DFT results

| compound | symmetry | case | method | cell volume per atom [Å^3/atom] | observed |
|---|---|---|---|---|---|
| ReRh2 | Cmcm | (010) in-plane biaxial strain of -2% | BEEF-vdW | 13.9 | - |
| AgCuF6 | R-3 | - | PBEsol | 13.4 | - |
| PbSe3Sr2 | P-3m1 | - | AM05 | 29.8 | - |
| zinc thioaluminate | P-42m | - | PBEsol | 20.1 | ZnAl2S4 (Fd-3m): volume = 17.88 Å³/atom (diffraction) |